Computed values

formula & space group & system & method & remark & result & experiment \\
\hline
intermetallic TaZr₂Mo₅ & I4/mmm, No. 139 & - & r2SCAN & - & density 10.14 g/cm³; mean distance to the nearest neighbour 2.789 Å; lattice constant a 4.573 Å; lattice constant c 13.20 Å; mean distance from the Zr site to its 8 nearest neighbours 2.881 Å & - \\
In₅N₄P & R3m, No. 160 & pressure: 10 GPa & HSE06 & - & calculated band gap 0.00 eV & - \\
lanthanum gold sulfide La₃AuS₆ & P1̄, No. 2 & - & r2SCAN & - & lowest optical phonon at the zone centre (negative if imaginary) 30.75 cm⁻¹ & - \\
yttrium carbide Y₄C₃ & I4̄3d, No. 220 & - & HISS & - & calculated band gap 1.46 eV & - \\
TiZrSSe3 & P3m1 & - & HSE06+D3(BJ) & - & shear modulus (Hill average) 23.62 GPa; Young's modulus (Hill average) 60.73 GPa; elastic constant C11 141.1 GPa; elastic constant C12 48.60 GPa; elastic constant C13 12.90 GPa; elastic constant C33 54.57 GPa & - \\
N & C2/c & at 6 GPa & HSE06+D3(BJ) & - & calculated band gap 8.61 eV & N2 (Pa-3): optical gap = 8.5 eV (film, 6 K, VUV absorption) \\
PbCO₂Cl & C2/m, No. 12 & - & PBEsol & - & calculated smallest direct gap 2.943 eV & - \\
intermetallic Rh₃Al₅ & Cmm2, No. 35 & - & PET-MAD-S 1.6 (machine-learned potential) & - & lowest optical phonon at the zone centre (negative if imaginary) -39.26 cm⁻¹ & - \\
yttrium hafnium oxide Y₂HfO₃ & I4/mmm, No. 139 & - & rMS-RPBEl & - & density of states within about 0.2 eV of the Fermi level 0.344 states/eV per atom & - \\
strontium lead telluride SrPb₅Te₆ & C2/m, No. 12 & - & B1WC & - & calculated band gap 1.63 eV & - \\
MnFe2Ni & I4/mmm & +1% biaxial strain in the (001) plane & r2SCAN-L & - & density of states within about 0.2 eV of the Fermi level 0.899 states/eV per atom; mean Fermi velocity 2.905 10⁵ m/s; spin polarisation near the Fermi level -1.38 %; largest spin moment on one atom 2.111 μB & - \\
MgZn3O2S2 & Pmm2 & - & HISS & - & calculated band gap 2.96 eV & - \\
calcium nitride CaN₂ & I4/mmm, No. 139 & - & PBEsol & - & bulk modulus 92 GPa & bulk modulus = 89 GPa (298 K, synchrotron powder XRD in a diamond-anvil cell) \\
Sn2PbSi5 & P-42m & -1.5% uniaxial strain along [001] & r2SCAN & - & volume 25.6 Å³ per atom & - \\
barium magnesium arsenide BaMg₂As₂ & Fddd, No. 70 & - & r2SCAN & - & shear modulus (Hill average) 22.38 GPa; Young's modulus (Hill average) 58.14 GPa; Poisson's ratio (Hill average) 0.299; longitudinal speed of sound in a polycrystal 4.377 km/s; transverse speed of sound in a polycrystal 2.344 km/s & - \\
Cd4MgSeTe4 & R3m & - & PBEsol & - & volume 32.7 Å³ per atom & - \\
ordered Zn₀.₅Hg₀.₅S & Pmn2₁, No. 31 & biaxially strained by -0.75% in the (001) plane & r2SCAN & - & lowest optical phonon at the zone centre (negative if imaginary) 10.69 cm⁻¹ & - \\
Au₂CdSiSeTe₃ & Cm, No. 8 & - & BEEF-vdW & without LO-TO splitting & highest zone-center phonon 356 cm⁻¹ & - \\
magnesium gallium bismuth oxide Mg₂GaBiO₆ & R3, No. 146 & under biaxial strain of -4.5% in the (101̄0) plane, other dimensions fixed & r2SCAN & - & energy relative to the unstrained cell 58.01 meV/atom; mean in-plane stress, positive in tension -20.77 GPa & - \\
ordered In₀.₆Ga₀.₄N & R3m, No. 160 & - & PBEsol & - & bulk modulus 149 GPa & - \\
ZnYAl4 & Immm & - & SevenNet-l3i5 (machine-learned potential) & - & volume 19.1 Å³ per atom & - \\
intermetallic TaNb₂Mo₃ & P2/m, No. 10 & - & HSE06 & - & volume 16.5 Å³ per atom & - \\
ordered Sn₀.₁₂₅Ge₀.₈₇₅ & I4̄2m, No. 121 & - & PBEsol & doubtful: the k-mesh, or the interpolation on it, may be too coarse & lattice constant c 5.796 Å & - \\
SnGe4Si & Imm2 & - & GFN1-xTB (tight binding) & - & bulk modulus 70 GPa & - \\